Crystal	Space group	Method	Volume [Å³/atom]	expt.
SrOs2P2	#139	DFT-r2SCAN	19	-
Nb5Ga4	P63/mcm	DFT-r2SCAN	17	volume 16.60 Å³/atom (diffraction)
NaTlO	#11	r2SCAN+rVV10	19	-
MoH	#225	DFT-PBE	9	-
LiBe2GaS4	#121	DFT-r2SCAN	17	-
HfNCl	R-3m	HSE06+D3	16	-
V2O5	#33	DFT-r2SCAN	15	V2O5 (Pmmn): volume 12.65 Å³/atom (diffraction)
Au2Sb4Te3	#164	DFT-PBEsol	26	-
Hg2Ta3S6	#38	r2SCAN+rVV10	23	-
RbAl3P6O20	#20	DFT-r2SCAN	13	volume 12.64 Å³/atom (diffraction)
scacchite (MnCl2)	-	r2SCAN+rVV10	22	-
Li2HgIn	Fm-3m	DFT-r2SCAN	18	-
Mg2GeAs2	#8	DFT-HSE06	22	-
KCuS	Pnma	r2SCAN+rVV10	29	-
PdCd2	#123	DFT-r2SCAN	22	-
Y2SeI2	#164	r2SCAN+rVV10	31	-
BaMgIn3	I-4m2	r2SCAN+rVV10	29	-
LaZn2Sn2	#139	DFT-r2SCAN	24	-
TcSn2	#87	DFT-r2SCAN	20	-
CsAuS	#63	DFT-HSE06	35	-
Ba(N3)2	#166	DFT-HSE06	18	-
beta-Tl2TeO3	-	r2SCAN+rVV10	20	Tl2TeO3 (Pban): volume 20.17 Å³/atom (298 K, diffraction)
CsBiTe	#129	r2SCAN+rVV10	42	-
NaGeBr3	#9	r2SCAN+rVV10	30	-